compound, space group, case, method, remark, cell volume per atom [Å³ per atom], observed
Mn3Pt, "P6_3/mmc, hexagonal", -, GGA-PBEsol, -, 11.5, Mn3Pt (Pm-3m): volume = 14.08 Å³/atom (diffraction)
Ca5Pt2Sn, I4/mcm, -, SevenNet-l3i5 (machine-learned potential), -, 27.8, -
C16H11IO, "P1, triclinic", -, HSE06+D3, -, 11.3, -
Cu2TeSe6, "P-31m, trigonal", -, GGA-PBEsol, -, 20.1, -
Li2ZnSiS2Te2, C2, -, r²SCAN, -, 23.4, -
HfFe2In, "P4/mmm, tetragonal", -, MS0, doubtful, 16.0, -
Cu2CdS4, "I4_1/a, tetragonal", -, vdW-DF-cx, -, 17.9, -
Sn2LaTaO6, "R-3, rhombohedral", -, GGA-PBEsol, -, 15.0, -
Pb3Se4, "C2/m, monoclinic", -, GGA-PBEsol, -, 29.4, -
Pd7Ge, Fm-3m, -1.2% biaxial strain in the (001) plane, r²SCAN, -, 14.8, -
Sr3LaAg4, "R-3m, rhombohedral", -, PET-OMAD-S (machine-learned potential), -, 27.9, -
HgMn6Te7, "I-4m2, tetragonal", -, r²SCAN, -, 32.8, -